First-principles data

Q: What does DFT-HSE06 give for Ga4AsSb3 (space group R3m)?
A: The energy of formation is -0.3 eV/atom.

Task: estimate the DFT-PBEsol result for HfWSn (space group I4/mmm).
Answer: volume 20 Å³/atom

Q: What does DFT-r2SCAN give for RuCo2NiSi8 (space group P4/mmm) ((001) plane strained biaxially by +2%)?
A: The lattice constant a is 5.453 Å, the lattice constant c is 5.373 Å, the density is 5.222 g/cm³, the mean distance to the nearest neighbour is 2.331 Å, the shortest distance from Ni to its first shell of neighbours is 2.347 Å and the longest distance from Ni to its first shell of neighbours is 2.347 Å.

Q: What does PBEsol+SOC give for CdCoCu4O6 (space group Pmm2) (remark: not the ground state)?
A: The net moment is 0.2 μB/atom.

Q: What does DFT-r2SCAN give for SnGe (space group C2/m)?
A: The density of states within about 0.2 eV of the Fermi level is 0.014 states/eV per atom.

Task: estimate the DFT-r2SCAN result for CsRbH4N2 (space group Pm) (at the lattice parameters of CsKH4N2) (remark: without LO-TO splitting).
Answer: top optical phonon 3453 cm-1

Q: What does HSE03 give for Sn3Si6C (space group Imm2) (at 2 GPa)?
A: The density of states within about 0.2 eV of the Fermi level is 0.106 states/eV per atom.

Q: What does DFT-r2SCAN give for SrYRu2Si2 (space group P4mm)?
A: The density of states within about 0.2 eV of the Fermi level is 0.616 states/eV per atom, the Drude plasma energy (mean over directions) is 2.666 eV, the Drude plasma energy (in the basal plane) is 2.546 eV, the Drude plasma energy (along c) is 2.891 eV, the resistivity times mean free path, ρλ (mean over directions) is 21.56 10⁻¹⁶ Ω m² and the resistivity times mean free path, ρλ (in the basal plane) is 22.74 10⁻¹⁶ Ω m².

Q: What does TPSS give for Ti3Cu (space group I4/mmm)?
A: The volume is 15 Å³/atom.
In experiments on Ti3Cu (P4/mmm), the volume is 15.53 Å³/atom (diffraction).

Q: What does LAK give for VRe (space group Pm-3m)?
A: The density of states within about 0.2 eV of the Fermi level is 0.394 states/eV per atom, the mean Fermi velocity is 4.977 10⁵ m/s, the Drude plasma energy (mean over directions) is 4.676 eV and the resistivity times mean free path, ρλ (mean over directions) is 12.97 10⁻¹⁶ Ω m².

Q: What does HSE12 give for VTe2 (space group P-3m1)?
A: The largest spin moment on one atom is 1.979 μB.

Q: What does DFT-PBEsol give for LaAl3C3 (space group P63/mmc)?
A: The density of states within about 0.4 eV of the Fermi level is 0.225 states/eV per atom, the shear modulus (Hill average) is 118.5 GPa, the Young's modulus (Hill average) is 280.8 GPa, the elastic constant C11 is 292.5 GPa, the elastic constant C12 is 74.20 GPa and the elastic constant C13 is 70.77 GPa.

Task: estimate the N12 result for MgBeZnSe3 (space group P3m1) (shear strain of +3.6% between the [1-100] and [0001] directions).
Answer: calculated band gap 2.1 eV

Q: What does revTPSS give for K2NbRuO6 (space group P4/mmm) (remark: doubtful: it includes the strain energy of another functional's geometry)?
A: The energy of formation is -1.8 eV/atom.

Q: What does DFT-HSE06 give for 2H-Ag ((11-20) plane strained biaxially by -1%)?
A: The lowest optical phonon at the zone centre (negative if imaginary) is 71.03 cm⁻¹.

Q: What does HISS+SOC give for MgIr2Sn2 (space group P-3m1) ((11-20) plane strained biaxially by -1.5%)?
A: The calculated band gap is 0.0 eV.

Q: What does optB88-vdW give for Be2Zn2TeSe3 (space group Pm) ((100) plane strained biaxially by -1%)?
A: The energy relative to the unstrained cell is 1.871 meV/atom and the mean in-plane stress, positive in tension is -1.405 GPa.

Task: estimate the DFT-PBEsol result for Na2LiRhCl6 (space group R3).
Answer: volume 24 Å³/atom

Task: estimate the r2SCAN+rVV10 result for Mg4MnSe2Te3 (space group Imm2) (remark: not the ground state; doubtful: it includes the strain energy of another functional's geometry).
Answer: energy of formation -1.1 eV/atom

Task: estimate the PET-OMat-S (machine-learned potential) result for Zn4SSe3 (space group P3m1).
Answer: volume 23 Å³/atom

Task: estimate the PET-OMAD-S (machine-learned potential) result for Be4Si3CN8 (space group C2) (uniaxial [001] strain of -2.4%).
Answer: volume 8 Å³/atom

Task: estimate the GW (G₀W₀@r2SCAN) result for KZn2GaSe4 (space group I-4).
Answer: calculated band gap 1.8 eV

Q: What does DFT (LDA) give for SnMo3Se8 (space group R-3) (remark: doubtful: it includes the strain energy of another functional's geometry)?
A: The energy of formation is -0.2 eV/atom.

Task: estimate the optB86b-vdW result for Pd3MoSe5 (space group R3) (remark: doubtful: it includes the strain energy of another functional's geometry).
Answer: energy of formation -0.1 eV/atom